Formula	Space group	expt.	Method	Remark	Result
Ba₂V₂Te₂O₁₁	P2₁/m	-	r²SCANh	-	unit cell dimension a 7.516 angstrom; b-axis length 7.666 angstrom; cell parameter along the c axis 9.617 angstrom; β 93.87 deg
marcasite-type RuSb₂	Pnnm	a = 5.951, b = 6.674, c = 3.179 Å (diffraction, on the paper's own axes)	r²SCAN-L	-	unit cell dimension a 6.006 angstrom; b-axis length 6.752 angstrom; cell parameter along the c axis 3.233 angstrom
Ti₂AlN MAX phase	-	a = 2.98, c = 13.61 Å (MAX phase)	PBE+D3	-	unit cell dimension a 2.957 angstrom; cell parameter along the c axis 13.474 angstrom
KY(TeO₃)₂	Pnma	a = 13.563, b = 5.991, c = 8.56 Å (298 K, diffraction, on the paper's own axes)	r²SCAN+rVV10	-	unit cell dimension a 13.440 angstrom; b-axis length 6.016 angstrom; cell parameter along the c axis 8.335 angstrom
orthorhombic Ruddlesden–Popper La₄Ni₃O₁₀	Cmce	a = 5.413, b = 27.96, c = 5.462 Å (diffraction, on the paper's own axes)	HSE06	-	unit cell dimension a 5.403 angstrom; b-axis length 27.854 angstrom; cell parameter along the c axis 5.508 angstrom
demicheleite-(I) (BiSI)	Pnma	a = 8.46, b = 4.14, c = 10.15 Å (diffraction, on the paper's own axes)	rev-vdW-DF2	-	unit cell dimension a 8.536 angstrom; b-axis length 4.175 angstrom; cell parameter along the c axis 10.374 angstrom
ZnAl₂O₄ spinel	-	a = 8.085 Å (gahnite, spinel, 299 K, X-ray diffraction)	BEEF-vdW	-	unit cell dimension a 8.187 angstrom
B2 ScAu	-	a = 3.37 Å (CsCl type, 298 K)	PBEsol	-	unit cell dimension a 3.355 angstrom
xenotime YPO4	I41/amd	a = 6.878, c = 6.036 Å (xenotime)	HSE06	-	unit cell dimension a 6.913 angstrom; cell parameter along the c axis 6.007 angstrom
cubic Ag₃PO₄	-	a = 6.01 Å (H2_1, diffraction)	optB86b-vdW	-	unit cell dimension a 6.028 angstrom
AuCu3-type YbIn₃	-	a = 4.616 Å (diffraction)	AM05	-	unit cell dimension a 4.558 angstrom
Ba2BiInS5	Cmc21	a = 4.253, b = 18.252, c = 12.685 Å (293 K, diffraction, on the paper's own axes)	r²SCAN+D3	-	unit cell dimension a 4.169 angstrom; b-axis length 18.323 angstrom; cell parameter along the c axis 12.811 angstrom
monoclinic LiBO₂	-	a = 5.853, b = 4.346 Å (monoclinic, infinite BO2 chains, single crystal, P2_1/c setting, single-crystal XRD, on the paper's own axes)	PBE+D3	-	unit cell dimension a 5.838 angstrom; b-axis length 4.374 angstrom; cell parameter along the c axis 6.374 angstrom; β 115.37 deg
chalcopyrite CuGaTe₂	I4̄2d	a = 6.013, c = 11.93 Å (chalcopyrite, 298 K)	PBE	-	unit cell dimension a 6.094 angstrom; cell parameter along the c axis 12.169 angstrom
rock salt TiC	Fm3̄m	a = 4.328 Å (face-centred cubic)	PBEsol	-	unit cell dimension a 4.294 angstrom
AlB2-type TbB₂	-	a = 3.29, c = 3.878 Å (AlB2 type)	optB88-vdW	-	unit cell dimension a 3.300 angstrom; cell parameter along the c axis 3.912 angstrom
Ni₂P	P6̄2m	a = 5.85, c = 3.37 Å (Fe2P type)	r²SCAN+rVV10	-	unit cell dimension a 5.796 angstrom; cell parameter along the c axis 3.340 angstrom
VCl₃	R3̄	a = 6.01 Å (FeCl3 type, X-ray powder diffraction)	HSEsol	-	unit cell dimension a 6.055 angstrom; cell parameter along the c axis 18.899 angstrom
RTP (RbTiO(PO₄))	-	a = 12.995, b = 6.518, c = 10.582 Å (diffraction, on the paper's own axes)	BEEF-vdW	-	unit cell dimension a 13.175 angstrom; b-axis length 6.622 angstrom; cell parameter along the c axis 10.663 angstrom
KInSe₂	C2/c	-	SCAN	-	unit cell dimension a 11.503 angstrom; b-axis length 11.516 angstrom; cell parameter along the c axis 15.654 angstrom; β 100.66 deg
alpha-Bi2O3	P21/c	a = 5.849, b = 8.166, c = 7.51 Å (monoclinic alpha, P21/c setting, on the paper's own axes)	optB88-vdW	-	unit cell dimension a 5.928 angstrom; b-axis length 8.158 angstrom; cell parameter along the c axis 7.497 angstrom; β 112.41 deg
wurtzite ZnS	P63mc	a = 3.82, c = 6.26 Å (wurtzite, 300 K)	HSEsol	-	unit cell dimension a 3.791 angstrom; cell parameter along the c axis 6.209 angstrom
rock salt BaO	Fm3̄m	a = 5.539 Å (NaCl type, 298 K)	PBE	-	unit cell dimension a 5.574 angstrom
LiGdF₄	I4₁/a	-	HSE06	-	unit cell dimension a 5.225 angstrom; cell parameter along the c axis 11.006 angstrom
hcp Sc	P6₃/mmc	a = 3.308, c = 5.267 Å (close-packed hexagonal)	optB86b-vdW	-	unit cell dimension a 3.288 angstrom; cell parameter along the c axis 5.095 angstrom
NaCrSi₂O₆ pyroxene	-	a = 9.579, b = 8.722, c = 5.267 Å (single crystal, 297 K, single-crystal X-ray diffraction, on the paper's own axes)	SCAN	-	unit cell dimension a 9.565 angstrom; b-axis length 8.689 angstrom; cell parameter along the c axis 5.268 angstrom; β 107.73 deg
V	Im-3m	a = 3.02 Å (cubic)	RPBE	-	unit cell dimension a 3.020 angstrom
Sc₅Ge₃	P6₃/mcm	a = 7.94, c = 5.88 Å (hexagonal)	r²SCAN+D4	-	unit cell dimension a 7.915 angstrom; cell parameter along the c axis 5.877 angstrom
Ba	Im-3m	a = 5.01 Å (bcc, 298 K)	r²SCANh	-	unit cell dimension a 5.107 angstrom
half-Heusler MnPtSn	F4̄3m	a = 6.25 Å (cubic half-Heusler, 300 K, powder XRD)	BLYP	-	unit cell dimension a 6.331 angstrom
cubic RbBH₄	F4̄3m	-	r²SCAN+D4	-	unit cell dimension a 6.895 angstrom
Fe₂B₂O₅	P1̄	a = 3.239, b = 6.168, c = 9.387 Å (single crystal, single-crystal X-ray diffraction, on the paper's own axes)	revPBE+D3	D3 may have made this false	unit cell dimension a 3.142 angstrom; b-axis length 6.479 angstrom; cell parameter along the c axis 8.910 angstrom; lattice angle α 102.63 deg; β 87.67 deg; lattice angle γ 95.08 deg